Calculated properties

SevenNet-0 (machine-learned potential) predicts that Ba2LiInO4 in P4/mmm has an atomic volume of 18.7 Å³ per atom. Experiment gives NaS (P63/mmc) a = 4.494, c = 10.228 Å (X-ray rotation and powder photographs) and a density of 2.05 g/cm³ (β, Li2O2 type). PBEsol gives β-NaS a lattice parameter a of 4.456 Å, a c of 10.04 Å, a mass per unit volume of 2.118 g cm⁻³, a mean nearest-neighbour distance of 2.512 Å, a d_min(Na–first shell) of 2.790 Å and a longest center-to-vertex distance in the Na coordination polyhedron of 2.944 Å. LDA predicts that tetragonal ordered Ta2.5Nb2.5Si3 in I-4 ((001)-plane biaxial strain: +2.4%) has an electronic DOS in a window of about ±0.4 eV centered on the Fermi energy of 0.427 states/eV per atom. LDA predicts that Ga4AlP5 in R3m (-1.5% biaxial strain in the (0001) plane) has a (0001) out-of-plane strain of 0.757 %. RPBE gives tetragonal MoGeSi in I4mm ((001)-plane biaxial strain: +3%) (remark: doubtful) an electronic DOS in a window of about ±0.2 eV centered on the Fermi energy of 0.118 states/eV per atom. r2SCAN predicts that rhombohedral ZrWN2 in R-3m has a mass per unit volume of 11.43 g cm⁻³, a mean nearest-neighbour distance of 2.213 Å, a lattice parameter a of 3.184 Å, a c of 15.05 Å and an avg. NN distance at the W site (6 neighbors) of 2.200 Å. Measurements on unstrained SrTiO3 (Pm-3m) find a volume of 11.85 Å³/atom (diffraction). r2SCAN predicts that cubic SrTiO3 in Pm-3m ((001)-plane biaxial strain: +2%) has an atomic volume of 12.3 Å³ per atom. r2SCAN gives rhombohedral ordered MnS0.5Se0.5 in R-3m a largest single-site spin moment (m_max) of 4.257 Bohr magnetons. LDA gives hexagonal Pd6Ge2Si in P-62m (P-62m-type order, 50% pairs of dissimilar atoms) an electronic DOS in a window of about ±0.4 eV centered on the Fermi energy of 0.246 states/eV per atom. Measurements on BaF2 (Fm-3m) find a highest zone-centre phonon of 240.9 cm⁻¹ (fluorite, single crystal, 300 K, Raman spectroscopy). PBE gives fluorite-type BaF2 (remark: without LO-TO splitting) an ω_max(Γ) of 231 cm⁻¹. r2SCAN predicts that Tl2Pb2CrO6 in I4/mmm (on the lattice of Tl2Pb2CuO6) has an electronic DOS in a window of about ±0.4 eV centered on the Fermi energy of 0.429 states/eV per atom, a spin polarization near the Fermi level of 38.99 % and a largest single-site spin moment (m_max) of 1.671 Bohr magnetons. Measurements on BaSnO3 (Pm-3m) find a volume of 13.87 Å³/atom (diffraction). PBE predicts that cubic BaSnO3 has an atomic volume of 14.7 Å³ per atom.